Simulation summary

InGa3Te4 in No. 156 was studied in PET-OMAD-S+D3(BJ) (machine-learned potential), where its shear modulus (Hill average) equals 19.33 GPa, its Young's modulus (Hill average) equals 48.73 GPa, its elastic constant C11 equals 68.66 GPa, its elastic constant C12 equals 24.53 GPa, its elastic constant C13 equals 16.99 GPa and its elastic constant C33 equals 54.57 GPa.
Within MACE-MPA-0 (machine-learned potential), Ba4Se3O in Pm-3m is found to have a shear modulus (Hill average) of 24.91 GPa, a Young's modulus (Hill average) of 62.29 GPa, an elastic constant C11 of 86.50 GPa, an elastic constant C12 of 19.12 GPa, an elastic constant C44 of 20.32 GPa and a Poisson's ratio (Hill average) of 0.250.
SrMnO3 in Pm-3m was studied in PBEsol, where its shear modulus (Hill average) equals 115.1 GPa, its Young's modulus (Hill average) equals 287.3 GPa, its largest spin moment on one atom equals 2.460 μB, its Poisson's ratio (Hill average) equals 0.248, its longitudinal speed of sound in a polycrystal equals 7.639 km/s and its transverse speed of sound in a polycrystal equals 4.421 km/s. Experiment gives SrMnO3 (Pm-3m) an ordered moment of 2.6 μB (cubic perovskite, for Mn).
Within MACE-MPA-0 (machine-learned potential), Zn3Sb2O8 in No. 15 is found to have a shear modulus (Hill average) of 19.58 GPa, a Young's modulus (Hill average) of 49.43 GPa, a Poisson's ratio (Hill average) of 0.262, a longitudinal speed of sound in a polycrystal of 3.597 km/s, a transverse speed of sound in a polycrystal of 2.042 km/s and an elastic Debye temperature of 271.4 K.
Within PET-MAD-S 1.6 (machine-learned potential), Ti2Al3C4 in P63/mmc is found to have a shear modulus (Hill average) of 144.9 GPa, a Young's modulus (Hill average) of 340.4 GPa, an elastic constant C11 of 388.1 GPa, an elastic constant C12 of 122.2 GPa, an elastic constant C13 of 65.95 GPa and an elastic constant C33 of 305.1 GPa.
Within PET-OMAD-S (machine-learned potential), Nb in Im-3m is found to have a shear modulus (Hill average) of 22.19 GPa, a Young's modulus (Hill average) of 63.40 GPa, an elastic constant C11 of 196.3 GPa, an elastic constant C12 of 123.0 GPa, an elastic constant C44 of 15.66 GPa and a Poisson's ratio (Hill average) of 0.428. Experimentally, Nb (Im-3m) has a shear modulus of 37.5 GPa (bcc, polycrystal, 298 K), a Young's modulus of 100 GPa (bcc, 293 K), a C11 of 246 GPa (single crystal, 300 K), a C12 of 134.5 GPa (bcc, single crystal, 300 K), a C44 of 29 GPa (bcc) and a Poisson's ratio of 0.38.
GaSc5N6 in No. 187 was studied in PET-OMat-S+D3(BJ) (machine-learned potential), where its shear modulus (Hill average) equals 70.12 GPa, its Young's modulus (Hill average) equals 184.3 GPa, its Poisson's ratio (Hill average) equals 0.314, its longitudinal speed of sound in a polycrystal equals 7.997 km/s, its transverse speed of sound in a polycrystal equals 4.165 km/s and its elastic Debye temperature equals 590.7 K.
CoAgSn8 in No. 21 was studied in SevenNet-l3i5 (machine-learned potential), where its shear modulus (Hill average) equals 7.23 GPa, its Young's modulus (Hill average) equals 20.64 GPa, its Poisson's ratio (Hill average) equals 0.427, its longitudinal speed of sound in a polycrystal equals 2.752 km/s, its transverse speed of sound in a polycrystal equals 0.985 km/s and its elastic Debye temperature equals 114.1 K.